Simulation summary

With GGA-PBEsol, we obtain for Ti4NbN5 in Immm, no. 71 a V/N of 9.6 Å³/atom.

Calculations on cubic cadmium(II) telluride in F-43m, no. 216 with PBE+D3(BJ) yield a V/N of 35.1 Å³/atom. In the lab, it shows a volume of 34.01 Å³/atom (diffraction).

With PET-OMat-S (machine-learned potential), we obtain for PdHg2Zn in Pmm2, no. 25 ((001) biaxial strain, ε = -3%) a V/N of 18.7 Å³/atom.

Calculations on Ba3GeO5 in I4/mcm, no. 140 with SevenNet-0 (machine-learned potential) yield a V/N of 18.1 Å³/atom.

With GGA-PBE, we obtain for Sr2Hg2CTe in P-6 (at 0.5 GPa) a V/N of 27.0 Å³/atom.

With SevenNet-l3i5 (machine-learned potential), we obtain for La4FeCo3Si4 in I-42m, no. 121 a V/N of 20.5 Å³/atom.

Calculations on rutile-type nickelous fluoride ((001) biaxial strain, ε = +2.4%) with PET-OMat-S (machine-learned potential) yield a V/N of 11.8 Å³/atom. When unstrained NiF2 (P42/mnm) is measured, the volume is 11.11 Å³/atom (diffraction).

With rVV10, we obtain for NiI2 in C2/m (-1.6% uniaxial strain along [100]) a V/N of 29.4 Å³/atom.